TaNiGa (F-43m) (ε_biax = +1% in the (001) plane) was studied in PET-OMat-S (machine-learned potential), where its lowest Γ-point phonon frequency excluding acoustic modes (imaginary reported as negative) equals 188.9 1/cm.
Within PET-OMAD-S (machine-learned potential), InAlO3 (P63/mmc) is found to have a polycrystalline shear modulus in the Voigt-Reuss-Hill approximation of 90.60 GPa, a VRH Young's modulus of 234.9 GPa, a second-order elastic constant C11 of 296.8 GPa, a second-order elastic constant C12 of 151.7 GPa, a second-order elastic constant C13 of 129.5 GPa and a second-order elastic constant C33 of 313.5 GPa.
Within MACE-MPA-0+D3(BJ) (machine-learned potential), cinnabar-type HgSe (P3221) is found to have a lowest Γ-point phonon frequency excluding acoustic modes (imaginary reported as negative) of 27.12 1/cm.
PtCo4Pd (P2/m) (on the lattice of MnCo4Pd) was studied in hybrid DFT (HSE06) (remark: doubtful: a control may not isolate what it is meant to, or may not be quite as described), where its total magnetic moment per atom equals 1.48 μB per atom.
Within DFT-PBEsol, LuTi2TaO8 (I-4m2) (remark: without LO-TO splitting) is found to have a maximum zone-center phonon frequency (no LO-TO splitting) of 900 1/cm.
Hf2N2Se (Immm) was studied in DFT (LDA) (remark: doubtful: it includes the strain energy of another functional's geometry), where its energy difference ΔE with respect to the P-3m1 phase equals 64.78 meV atom⁻¹.
La4Zn4Ge2InSn (Imm2) was studied in DFT (r2SCAN), where its average DOS within approximately ±0.4 eV of the Fermi level equals 0.658 states/eV per atom.
NaAcPb2Se2S2 (Imm2) was studied in r²SCAN+rVV10, where its atomic volume equals 27.9 Å³/atom.
Y4BiAsO4 (Cmmm) was studied in DFT-PBEsol, where its calculated energy band gap equals 0.00 eV.
Within SevenNet-0 (machine-learned potential), CsZn2BO3Cl2 (R32) is found to have a K0 of 29 GPa.
Within DFT-PBEsol, Rb2CaThO4 (P2/m) (ε_biax = +3.6% in the (010) plane) is found to have a lowest Γ-point phonon frequency excluding acoustic modes (imaginary reported as negative) of 28.49 1/cm, a relative permittivity εr (electronic contribution, averaged over directions) of 3.572 and a direction-averaged n(0) of 1.890.
ScCo2In (Fm-3m) was studied in OFR2, where its calculated energy band gap equals 0.00 eV.
Ga2Se2S (Cm) (-4.5% biaxial strain in the (100) plane, other dimensions held) was studied in r²SCAN+D3(BJ)-ATM, where its E_strained − E_unstrained equals 49.37 meV atom⁻¹ and its ⟨σ∥⟩ (tension positive) equals -8.671 GPa.
Within r²SCAN+D3(BJ), rock salt MgSe (Fm-3m) (uniaxially strained by +3.6% along [001], zero transverse strain) (remark: without LO-TO splitting) is found to have a maximum zone-center phonon frequency (no LO-TO splitting) of 198 1/cm.
Within DFT-PBEsol, full-Heusler Ba2AuSb (ε_biax = +4.5% in the (001) plane) is found to have an atomic volume of 35.6 Å³/atom.
BiTeS (C2/m) (+1.2% uniaxial strain along [010]) was studied in PET-OMAD-S (machine-learned potential), where its E_strained − E_unstrained equals 0.642 meV atom⁻¹ and its applied uniaxial stress (σ > 0 for tension) equals 0.543 GPa.
TiPtCu2 (P4/mmm) was studied in DFT (LDA), where its average DOS within approximately ±0.2 eV of the Fermi level equals 1.283 states/eV per atom and its mean Fermi velocity ⟨vF⟩ equals 2.353 10⁵ m/s.
Within hybrid DFT (HSE06), CsRb2TlCl6 (R3) is found to have a lowest Γ-point phonon frequency excluding acoustic modes (imaginary reported as negative) of 38.66 1/cm.
Y2Zn4Al3Ga (C222) was studied in DFT (r2SCAN), where its density ρ equals 5.427 g/cm^3, its mean distance to the closest neighbouring atom equals 2.591 Å, its cell length a equals 5.755 Å, its b-axis lattice constant equals 10.94 Å, its c equals 5.734 Å and its mean interatomic distance between gallium and its 4 nearest neighbouring atoms equals 2.554 Å.
ScInW2O8 (P-3m1) was studied in DFT (r2SCAN), where its atomic volume equals 18.0 Å³/atom.
Within r²SCAN+D3(BJ)-ATM, B3AlN3As (Cm) is found to have an average DOS within approximately ±0.2 eV of the Fermi level of 0.013 states/eV per atom.
Ga6AlP5As2 (R3m) was studied in DFT (LDA) (remark: doubtful: it includes the strain energy of another functional's geometry), where its heat of formation equals -0.41 eV atom⁻¹.
Zn4Sn3GeN8 (P1) (P = 15 GPa) was studied in PET-OMat-S+D3(BJ) (machine-learned potential), where its atomic volume equals 12.0 Å³/atom.
Within DFT-PBEsol, CsAg2I3 (Immm) is found to have an atomic volume of 36.5 Å³/atom. In the lab, CsAg2I3 (Pnma) shows a volume of 39.52 Å³/atom (diffraction).
Within r²SCAN+D3(BJ)-ATM, Ba3BrCl5 (Amm2) is found to have a relative permittivity εr (electronic contribution, averaged over directions) of 3.152 and a direction-averaged n(0) of 1.775.
Within PBEsol+DMFT, TiTaSi (I4/mmm) is found to have a largest screened d-shell local moment in the paramagnetic phase of 0.093 Bohr magnetons, a maximum short-time (τ = 0) d-shell moment of 1.621 Bohr magnetons and a quasiparticle mass enhancement of 1.097.
Within hybrid DFT (HSE06), NiCuAl2 (P3m1) is found to have a calculated energy band gap of 0.00 eV.
Within r²SCAN+SOC, V2Au (C2/m) (-1.6% uniaxial strain along [001]) is found to have an atomic volume of 14.5 Å³/atom.
In2BiTe (R-3m) was studied in hybrid DFT (HSE06), where its lowest Γ-point phonon frequency excluding acoustic modes (imaginary reported as negative) equals 59.98 1/cm.
Y4NiCu3 (P4/mmm) was studied in DFT (r2SCAN), where its atomic volume equals 20.3 Å³/atom.
Mg2NiPd3Al2 (I4mm) was studied in LAK (remark: doubtful: it includes the strain energy of another functional's geometry), where its mixing enthalpy with respect to P4/mmm MgNi2Al and P4/mmm MgPd2Al equals 15.80 meV atom⁻¹.
Within hybrid DFT (HSE06), Zr2TaMo3 (P2/m) is found to have an average DOS within approximately ±0.2 eV of the Fermi level of 0.908 states/eV per atom.